* orthorhombic Sr2SnO4 [Cmce], biaxially strained by -3% in the (100) plane, cell otherwise fixed: DD-RSH-CAM calculated direct band gap 7.070 eV; vs measured: unstrained Sr2SnO4 (Cmce): optical gap = 4.6 eV (roughly, at an unstated temperature, by optical absorption)
* rhombohedral CaPbF6 [R-3]: SevenNet-0 (machine-learned potential) (remark: doubtful: it relaxed to a cell whose proportions differ from the given one's by over 8%) compression modulus 15 GPa
* triclinic Ba2TlInBr5Cl [P1]: evGW@r2SCAN calculated direct band gap 6.064 eV
* HfZrTiTe5S [P1]: r2SCAN+D3(BJ) formation energy per atom -1.1 eV per atom
* epsilon-Cu3Sn [Pmmn]: HSE (remark: without LO-TO splitting) top zone-centre optical mode 206 cm^-1
* tetragonal LiIn2SbTe2 [I-4m2]: rev-vdW-DF2 formation energy per atom -0.5 eV per atom
* trigonal Bi2STeCl2 [P3m1], uniaxial strain ε = +2% along [0001]: rVV10 cell volume per atom 31 Å3/atom
* Sn2GeSi [R3m], +1.5% biaxial strain in the (0001) plane: GGA-PBEsol cell volume per atom 28 Å3/atom
* hexagonal TiNbGe [P-62m]: HSE N(E) within ~0.2 eV of EF 0.413 states/eV per atom
* orthorhombic ZrSnO4 [Cmmm], 4 GPa: r²SCAN frequency of the lowest Γ-point optical mode (negative values denote imaginary frequencies) 106.3 cm^-1
* monoclinic Rb2KTlI4 [P2/m]: N12 cell volume per atom 48 Å3/atom
* monoclinic RbNaMgO2 [C2/c], 10 GPa: r²SCAN calculated bandgap 4.2 eV
* rhombohedral NaAsSe2 [R-3m]: vdW-DF-cx compression modulus 41 GPa
* SrAl2Te4 [P4/nbm]: GGA-PBEsol cell volume per atom 32 Å3/atom
* KRb3Cl4F4 [Amm2], +5.4% shear strain between [001] and [100]: GGA-PBEsol total energy per atom referenced to zero strain 0.885 meV/atom, shear stress 0.224 GPa
* TiSiO4 [P2/c]: PET-OMAD-S (machine-learned potential) (remark: without LO-TO splitting) top zone-centre optical mode 836 cm^-1